magnesite (MgCO3) (space group R-3c)
functional: rev-vdW-DF2
V/N: 10 Å^3/atom
experiment: volume 9.30 Å³/atom (diffraction)

B2 AgMg (space group Pm-3m)
functional: DFT (LDA)
V/N: 17 Å^3/atom
experiment: volume 17.64 Å³/atom (diffraction)

Heusler TiPd2Sn (space group Fm-3m)
functional: DFT (PBEsol)
V/N: 16 Å^3/atom

CsCl-type SiRu (space group Pm-3m)
functional: PET-OMAD-S (machine-learned potential)
V/N: 12 Å^3/atom